Simulation summary

Crystal, Symmetry, System, Method, Remark, Result, measured
Ir1 La1 P1, #109, (112) surface plane, DFT (r2SCAN), -, adsorption energy of whole CH4 in r2SCAN -0.21 eV; energy of CH4's fragments side by side in r2SCAN -0.41 eV, -
Si3BC3P, P3m1, -, DFT (r2SCAN), -, volume 10.8 Å³ per atom, -
Cd3 Ge1 Se5, #20, -, r²SCAN+rVV10, -, density 5.33 g/cm³; energy above competing phases 14 meV/atom; cohesive energy 2.97 eV/atom, -
Bi2 Co1 U1, #129, -, DFT (r2SCAN), -, formation energy -0.16 eV per atom, -
Pt2 Sr2 Zn1, #71, -, DFT-PBE, -, density 8.75 g/cm³; cohesive energy 3.86 eV/atom; states at Fermi level 0.45 per eV per atom, -
Bi in +2% strained Si(001) in the presence of Br (Δμ = −0.5 eV), -, -, DFT (r2SCAN), -, surface energy 0.811 J/m²; clearing potential -1.10 eV; mean surface stress 0.0889 N/m; distance to a phase boundary 0.58 eV; segregation energy -2.07 eV, -
fluorite-type copper dialuminide, -, (331) surface plane, DFT (r2SCAN), -, work function 4.42 eV, -
ordered Cs0.5Na0.5S, #194, -, hybrid DFT (HSE06), -, theoretical least direct gap 2.05 eV, -
ZrNiGa2, I4mm, -, DFT (r2SCAN), -, theoretical band gap 0.00 eV, -
TlAg6Te4, I4/mmm, -, r²SCAN+rVV10, -, magnetic moment 0.00 μB per atom, -
Al1 Ru2 Y2, #71, (110) surface plane, RPBE, "on (110), nearest to Al and Ru", barrier to splitting gaseous N2 in RPBE 0.17 eV; barrier to splitting adsorbed N2 in RPBE 1.25 eV; transition-state energy for splitting N2 in RPBE 0.17 eV; energy of N2's fragments side by side in RPBE -1.52 eV, -
K2NiF4-type cesium tetrachlorocadmate, -, -, r²SCAN+rVV10, -, volume 33.0 Å³ per atom, volume = 33.36 Å³/atom (diffraction)
calcite-type GaBO3, R-3c, -, r²SCAN+rVV10, -, density-of-states mass of the electrons 0.67 mₑ; electron mass in the lightest direction 0.45 mₑ; electron mass in the heaviest direction 1.60 mₑ; electrons' distance to the next band at their edge 2.14 eV; density-of-states mass of the holes 9.46 mₑ; hole mass in the lightest direction 2.12 mₑ, -
rhombohedral cesium germanium chloride, #160, -, a fit to the RPA's screening (on r²SCAN's bands), -, inverse range of the screening 1.17 Å⁻¹, -
Cl6 Ga1 Rh1, #212, -, hybrid DFT (HSE06), -, theoretical band gap 3.78 eV, -
Ac3 Sb1 Se3, #5, -, an optimally tuned hybrid with spin-orbit coupling, -, theoretical band gap 1.17 eV, -